Simulation summary

At the PBEsol level, the (11-20) surface of MgAuP (P3m1) (8.2 Å film) shows an ionization energy of 4.38 eV.
According to r2SCAN, vanadium-site Fe (Fe_V) (8-fold site) in V₃Ru₅ (No. 55) (1 in 12) has a unit-cell parameter a of 5.210 Å, a cell length b of 10.05 Å, a lattice parameter c of 4.098 Å, a mean distance between the dopant and its 8 nearest neighbours of 2.510 Å and a change in cell volume per atom of -0.273 %.
At the r2SCAN+D4 level, the (100) surface of NaMgSb (No. 129) (11.5 Å film) shows a calculated lowest direct band-gap energy E_dir of 1.334 eV.
According to HSEsol, alpha-GeSe (No. 62) has a calculated width of the largest electronic gap close to E_F of 1.381 eV and a calculated HOMO-LUMO energy gap ΔE_HL of 1.381 eV. Experimentally, it has a band gap of 1.2 eV (optical).
At the r2SCAN level, La-site Ba (Ba_La) in La₂AuIn₈ (No. 123) (1 in 8) shows a ΔE_sub of 0.97 eV.
According to r2SCAN, Co₃Ag₂Cu₂ (No. 160) has a total magnetic moment per atom of 0.80 Bohr magnetons per atom.
According to PBEsol, a neutral Sn antisite on the Au site (Sn_Au) (4-fold site) in Ba₂Au₃Zn₄Sn (No. 21) (30-atom cell) has a density of electronic states g(E) within roughly 0.4 eV on either side of the Fermi level of 0.497 states/eV per atom.
According to r2SCAN, neutral interstitial Zr (Zrᵢ) in Hf₂Zr₂Co₂In₅ (No. 10) (33-atom cell, from the pure elements) (remark: doubtful: a label or description may not fit the structure that was computed) has a defect formation enthalpy ΔH_f of 2.81 eV.
According to LDA, the (110) surface of L21 TaNi₂Al (8.4 Å film) has a work function φ of 4.68 eV.
At the PBEsol level, a (001) film of Ir2Rh (about 11 Å thick, with Au for the outermost Rh) shows a nearest-neighbor distance averaged over all atoms of 2.668 Å, a geometric thickness (center to center of the outermost atoms) of 9.943 Å and a substituent–host nearest-neighbor distance in the film of 2.712 Å.
According to r2SCAN, the (001) surface of GeO₂ (No. 12) (19.6 Å film) (remark: doubtful: the cell isn't fully relaxed) has a calculated lowest direct band-gap energy E_dir of 3.292 eV. In experiments on bulk GeO2 (rutile, P42/mnm), the band gap is 4.68 eV.
According to SCAN+rVV10, a two-dimensional (2D) nanosheet of N₂S₃Cl₂ (remark: doubtful) has a CBM depth below vacuum of 4.58 eV.
At the HSE06 level, Sn-site Ni (Ni_Sn) in IrSn (No. 164) (1 in 18) shows a density of electronic states g(E) within roughly 0.4 eV on either side of the Fermi level of 0.337 states/eV per atom.
At the HSE06 level, a neutral Te-site vacancy (V_Te) (site 2 of 2) in Cd₃Zn₃S₄Te₂ (No. 156) (36-atom cell, from the pure elements) shows a defect formation enthalpy ΔH_f of 3.34 eV.
According to LDA, the neutral H interstitial (Hᵢ) in ZnAl₄O₇ (No. 15) (48-atom cell, from the pure elements) (remark: doubtful: it includes the strain energy of another functional's geometry) has a defect formation enthalpy ΔH_f of 1.84 eV.
According to PBEsol, Cd₂Zn₂Hg₂S₅Te (No. 1) has a ΔH_f of -0.48 eV atom⁻¹.
At the r2SCANh level, Sn-site Ir (Ir_Sn) in Ca₂SnO₄ (No. 55) (1 in 4) shows a calculated HOMO-LUMO energy gap ΔE_HL of 1.442 eV, a net magnetic moment of the simulation cell (spin only) of 1 μB and a largest on-site spin moment of 0.591 μB.
At the WC level, W-site Pb (Pb_W) (4-fold site) in La₂W₃O₁₂ (No. 15) (1 in 6) shows a calculated HOMO-LUMO energy gap ΔE_HL of 0.958 eV.
According to vdW-DF-cx, a neutral P antisite on the Ru site (P_Ru) in CoRuP₂ (No. 11) (32-atom cell, from the pure elements) (remark: doubtful: it includes the strain energy of another functional's geometry) has a defect formation enthalpy ΔH_f of 2.44 eV.
According to PBEsol, HgZn2SSe2 (Cm) has a directionally averaged hole effective mass (harmonic mean) of 0.142 m0, a Voigt–Reuss–Hill shear modulus of 24.26 GPa, a Hill-averaged Young's modulus of 64.55 GPa, a Poisson's ratio (Voigt–Reuss–Hill average) of 0.331 and a polycrystalline P-wave velocity of 3.919 km s⁻¹.
At the PBEsol level, Ti-site Zr (Zr_Ti) in Ba₂TiFeO₆ (No. 225) (1 in 4) shows a density of electronic states g(E) within roughly 0.4 eV on either side of the Fermi level of 0.346 states/eV per atom, a spin polarization near E_F of -74.79 %, a net magnetic moment of the simulation cell (spin only) of 8.257 μB and a largest on-site spin moment of 1.647 μB.
At the r2SCAN level, Ca2PtO4 (Pbam) shows a mean atomic volume of 12.5 Å³ per atom.
At the PBEsol level, LaZnAl (Pnma) shows a density of electronic states g(E) within roughly 0.4 eV on either side of the Fermi level of 0.596 states/eV per atom.
According to PBEsol, Pd substituting for W (site 1 of 2) in monoclinic WO3 (P21/c) (1 in 8) has a unit-cell parameter a of 7.552 Å, a cell length b of 7.605 Å, a lattice parameter c of 10.71 Å, a mean distance between the dopant and its 6 nearest neighbours of 1.941 Å and a change in cell volume per atom of -0.398 %.